Q: What does r²SCAN give for wurtzite mercury selenide?
A: The cell volume per atom is 29.7 Å³/atom.
When HgSe (F-43m) is measured, the volume is 28.07 Å³/atom (diffraction).

Q: What does r²SCAN give for Au5Al [P4/mmm]?
A: The cell volume per atom is 17.2 Å³/atom.

Task: estimate the sX-LDA result for CsNaTeSe [P3m1].
Answer: cell volume per atom 37.3 Å³/atom

Q: What does r²SCAN give for Mo2IrNiSi2 [F-43m]?
A: The cell volume per atom is 15.4 Å³/atom.

Q: What does r²SCAN give for Cu2InGaS4 [I-42m] (at 3 GPa)?
A: The cell volume per atom is 19.2 Å³/atom.

Task: estimate the r²SCAN result for Sn2Cu5S7 [C2] (+2.4% biaxial strain in the (100) plane).
Answer: cell volume per atom 19.9 Å³/atom
Measurements on unstrained Sn2Cu5S7 (C2) find a volume of 19.59 Å³/atom (293 K, diffraction).

Q: What does r²SCAN give for CaMgCu2Al2 [P-3m1]?
A: The cell volume per atom is 18.8 Å³/atom.

Q: What does LDA give for Cs2RbNbOF5 [I4mm] (-1% biaxial strain in the (100) plane)?
A: The cell volume per atom is 18.9 Å³/atom.

Q: What does PET-MAD-S 1.6+D3(BJ) (machine-learned potential) give for phosphorus trioxide (P2O3) [P21/m]?
A: The cell volume per atom is 15.1 Å³/atom.
In the lab, P2O3 (P21/m) shows a volume of 16.60 Å³/atom (diffraction).

Task: estimate the r²SCAN result for Sr2ZnPBi [Cmc21] (at 4 GPa).
Answer: cell volume per atom 26.9 Å³/atom

Q: What does HSE06 give for RaSb2O6 [P-31m] (+1.5% biaxial strain in the (0001) plane)?
A: The cell volume per atom is 16.7 Å³/atom.

Q: What does PBEsol give for Ba6InAu [I4/mmm]?
A: The cell volume per atom is 45.9 Å³/atom.

Task: estimate the rev-vdW-DF2 result for Zr2SOH2Br2 [Pm].
Answer: cell volume per atom 17.1 Å³/atom

Q: What does MACE-MPA-0 (machine-learned potential) give for IrPtGe2Si2 [R-3m] (+2.4% biaxial strain in the (0001) plane)?
A: The cell volume per atom is 17.3 Å³/atom.

Q: What does r²SCAN give for yttrium monosulfide (YS) [F-43m]?
A: The cell volume per atom is 28.5 Å³/atom.
In the lab, YS (Fm-3m) shows a volume of 20.65 Å³/atom (diffraction).

Task: estimate the HSE06 result for KAgTlAlS4 [I-4].
Answer: cell volume per atom 26.3 Å³/atom